DFT results

PBEsol run on orthorhombic Li2NiO2 finished: atomic volume = 9.2 Å3/atom [experiment: volume = 9.39 Å³/atom (diffraction)]
PBEsol run on CsRbPtH2 (space group No. 160) finished: atomic volume = 29.0 Å3/atom